Computed values

Q: What does r2SCAN meta-GGA give for Ni2FeSe4 (Fd-3m)?
A: The cell volume per atom is 18.8 Å3/atom.

Q: What does HSE06 hybrid DFT give for Cr2I3Br3 (P1, #1)?
A: The calculated E_g (direct) is 2.31 eV.

Task: estimate the r2SCAN+U result for CsCoO2 (I-42d).
Answer: highest magnetic moment on any atom 2.72 Bohr magnetons, saturation magnetisation μ_0M_s 0.00 T and ferromagnetic stabilization energy relative to the lowest competing magnetic order -295 meV per magnetic atom
Measurements on CsCoO2 (Cmce) find an ordered moment of 2.628 μB (for Co, 300 K, neutron powder diffraction).

Task: estimate the r2SCAN+U result for nickel iron fluoride (NiFe2F6) (P1, #1).
Answer: formation energy -2.37 eV per atom